When Cu2SiSeTe2 in Cmc21 is calculated with DFT-PBEsol, the formation energy is -0.10 eV/atom. We ran DFT-PBEsol on monoclinic Si1 Te5 Y5 in C2/m and found that its formation energy is -1.36 eV/atom. We ran DFT-r2SCAN on monoclinic Ge8 Si1 Sn5 in Cm and found that its formation energy is 0.05 eV/atom. When MnRu4Ir in Pm is calculated with PET-OMat-S (machine-learned potential), the formation energy is 0.04 eV/atom. We ran DFT-PBEsol on monoclinic Al2 Ca1 Mg2 Tl4 in C2/m and found that its formation energy is -0.04 eV/atom. We ran PET-OMAD-S (machine-learned potential) on orthorhombic Au1 Ba2 Se1 in Cmcm and found that its formation energy is -1.29 eV/atom. We ran SevenNet-0 (machine-learned potential) on cubic Ba6 Hf1 O8 in Fm-3m and found that its formation energy is -2.79 eV/atom. When Ca2Pd3Sb2 in C2/m is calculated with PET-MAD-S 1.6 (machine-learned potential), the formation energy is -0.84 eV/atom. We ran PET-MAD-S 1.6 (machine-learned potential) on tetragonal Ga1 Pt4 Sc5 in P4/mmm and found that its formation energy is -1.18 eV/atom. When trigonal Ba1 O8 S2 Sr1 in P-3m1 is calculated with SevenNet-l3i5+D3(BJ) (machine-learned potential), the formation energy is -2.29 eV/atom. When hexagonal Co1 Cu2 in P-6m2 is calculated with DFT-PBEsol, the formation energy is 0.11 eV/atom. When tetragonal Ga1 Ni2 Ti2 in P4/mbm is calculated with DFT-r2SCAN, the formation energy is -0.51 eV/atom. When V2Se3SN6Cl4 in P1 is calculated with rev-vdW-DF2, the formation energy is -0.24 eV/atom. We ran DFT-r2SCAN on orthorhombic Ce4 Cu1 In2 Pt3 in Amm2 and found that its formation energy is -0.90 eV/atom. When tetragonal Ag1 Ni2 Zr2 in P4/mbm is calculated with DFT-r2SCAN, the formation energy is -0.36 eV/atom. When triclinic Br5 Cl1 Hg1 In1 Tl1 in P1 is calculated with LAK (remark: doubtful: it includes the strain energy of another functional's geometry), the formation energy is -1.05 eV/atom. When trigonal Cl6 Cs1 In1 Mn1 in P312 is calculated with PET-OMat-S (machine-learned potential), the formation energy is -1.54 eV/atom. In experiments on Al1 Cu1 Ni2 (alloy, Pm-3m), the formation enthalpy is -155.6 kJ/mol, or -0.4032 eV/atom (high-temperature direct reaction calorimetry). We ran mBEEF on tetragonal Al1 Cu1 Ni2 in I4/mmm (remark: doubtful: it includes the strain energy of another functional's geometry) and found that its formation energy is -0.45 eV/atom. When monoclinic Ga1 In3 O2 Y8 in Pm is calculated with SevenNet-l3i5 (machine-learned potential), the formation energy is -1.15 eV/atom. We ran DFT-HSE06 on Y2NiZn in Fm-3m (remark: doubtful: it includes the strain energy of another functional's geometry) and found that its formation energy is -0.35 eV/atom. When tetragonal Hf1 Si2 Ti2 in P4/mbm is calculated with DFT-r2SCAN, the formation energy is -0.79 eV/atom. When trigonal Al1 Ge1 O3 in P-31m is calculated with SevenNet-l3i5 (machine-learned potential), the formation energy is -2.26 eV/atom. When monoclinic Cu2 S2 Te1 Zr1 in C2/m is calculated with r²SCAN-L (remark: doubtful: it includes the strain energy of another functional's geometry), the formation energy is -0.84 eV/atom. In experiments on LaMnO3 (Pnma), the formation enthalpy is -1425 kJ/mol (298.15 K, experimental standard enthalpy). When rhombohedral LaMnO3 is calculated with DFT-HSE06 (remark: doubtful: it includes the strain energy of another functional's geometry), the formation energy is -2.76 eV/atom. When orthorhombic Ag1 Au3 C8 K4 in Fmmm is calculated with r²SCAN+D3(BJ) (remark: doubtful: it includes the strain energy of another functional's geometry), the formation energy is 0.24 eV/atom. We ran RPA@r²SCAN on monoclinic Hf3 N4 Se2 Ti1 in Cm and found that its formation energy is -1.63 eV/atom. When orthorhombic O16 Sn3 Ti1 Zr4 in Pmm2 is calculated with DFT-PBEsol, the formation energy is -2.75 eV/atom. When orthorhombic Bi3 La7 N2 in Cmmm is calculated with DFT-HSE06 (remark: doubtful: it includes the strain energy of another functional's geometry), the formation energy is -1.08 eV/atom. We ran DFT-HSE06 on orthorhombic B2 Co1 Ni1 in Pmc21 and found that its formation energy is -0.13 eV/atom. When TaNbW2Co12 in Fmm2 is calculated with DFT-HSE06 (remark: doubtful: it includes the strain energy of another functional's geometry), the formation energy is 0.19 eV/atom. We ran PET-OMAD-S (machine-learned potential) on Hf3Ti5C2N4 in P1 and found that its formation energy is -1.42 eV/atom. We ran PET-OMat-S+D3(BJ) (machine-learned potential) on monoclinic Hg3 Se1 Te2 in Pm and found that its formation energy is -0.10 eV/atom.